First-principles data

According to r2SCAN+rVV10, NaPbBrF2 (I4mm) has a ΔE_f of -2.30 eV atom⁻¹.

At the DFT (r2SCAN) level, Li2CaAg (Fm-3m) shows a ΔE_f of -0.06 eV atom⁻¹.

At the DFT (PBE) level, Li3As (P6/mmm) shows a ΔE_f of -0.61 eV atom⁻¹. As measured, Li3As (P63/mmc) has a formation enthalpy of -340 kJ/mol.

According to DFT (r2SCAN), LiCaYF6 (C2/c) has a ΔE_f of -4.08 eV atom⁻¹.

According to DFT (r2SCAN), Li2RuSbO6 (R-3) has a ΔE_f of -1.64 eV atom⁻¹.

According to r2SCAN+rVV10, Sr2N (R-3m) has a ΔE_f of -0.72 eV atom⁻¹.

According to DFT (r2SCAN), Ca2Au2Ge (C2/c) has a ΔE_f of -0.74 eV atom⁻¹.

At the DFT (PBE) level, SrCeO3 (Pnma) shows a ΔE_f of -3.17 eV atom⁻¹. In experiments on it, the formation enthalpy is -1687 kJ/mol (298.15 K, solution calorimetry in HCl + KI).

According to DFT (r2SCAN), Pb2ZnF6 (R-3) has a ΔE_f of -2.51 eV atom⁻¹.

At the r2SCAN0 level, cubic K2SiF6 shows a ΔE_f of -3.51 eV atom⁻¹. As measured, it has a formation enthalpy of -2956 kJ/mol (298.15 K, National Bureau of Standards evaluated thermochemical data).

At the DFT (r2SCAN) level, LiErS2 (R-3m) shows a ΔE_f of -2.14 eV atom⁻¹.

At the DFT (PBEsol) level, szomolnokite (FeSO4·H2O) (C2/c) shows a ΔE_f of -1.24 eV atom⁻¹. Experimentally, it has a formation enthalpy of -1243.7 kJ/mol for FeSO4(H2O) (298 K).

At the DFT (r2SCAN) level, SrB3PO8 (P3) (no spin) shows a ΔE_f of -2.69 eV atom⁻¹.

According to DFT (PBE), Ti3OS (Cmcm) has a ΔE_f of -1.62 eV atom⁻¹.

At the DFT (r2SCAN) level, YMnIn (Cmcm) shows a ΔE_f of -0.38 eV atom⁻¹.

At the r2SCAN+rVV10 level, spinel CdAl2Se4 shows a ΔE_f of -0.92 eV atom⁻¹.